Computed values

[PBEsol] HfZr2TiO8 (space group #115), at p = 16 GPa: theoretical E_g = 2.30 eV
[GW (G0W0@PBE)] NiAs-type MgS: theoretical E_g = 4.89 eV
[PBE] TaWS3Se (space group #156): theoretical E_g = 0.00 eV
[HSE06@PBE] Na3AgS2 (space group #72), (001)-plane biaxial strain: +1%: theoretical E_g = 3.26 eV
[rev-vdW-DF2] Li2IrCd (space group #216), in the Li2IrGa lattice: theoretical E_g = 0.00 eV
[PBE] TiW2NbC4 (space group #25), at p = 10 GPa: theoretical E_g = 0.00 eV
[r²SCAN+rVV10] akimotoite (MgSiO3): theoretical E_g = 7.12 eV [experiment: MgSiO3 (enstatite, Pbca): band gap = 8.8 eV (300 K, normal-incidence specular reflectance)]
[PBEsol] KCoO2 (space group #67), (110)-plane biaxial strain: -2%: theoretical E_g = 0.45 eV
[r2SCAN] NiWMo2 (space group #35), under uniaxial strain of -1.6% in the [100] direction: theoretical E_g = 0.00 eV
[HSE06@PBE] KMgSb (space group #129): theoretical E_g = 1.84 eV
[PBEsol] ScIn3C3 (space group #187): theoretical E_g = 0.00 eV
[PBE+D3(BJ)] TiSSe (space group #164): theoretical E_g = 0.00 eV
[PBE] Mo2SeS3, 2D slab, in-plane strain: +1.6%, biaxial: theoretical E_g = 1.55 eV
[PBEsol] Mo2CoCu (space group Pmm2), at 8 GPa: theoretical E_g = 0.00 eV
[revTPSS] InAlP2 (space group #156): theoretical E_g = 1.52 eV [experiment: Al0.5In0.5P (alloy, F-43m): smallest direct gap = 2.69 eV (film, 5 K)]
[r2SCAN] spinel CdAl2Se4: theoretical E_g = 2.04 eV [experiment: CdAl2Se4 (I-4): band gap = 3.07 eV (single crystal, 85 K, transmittance and reflectance)]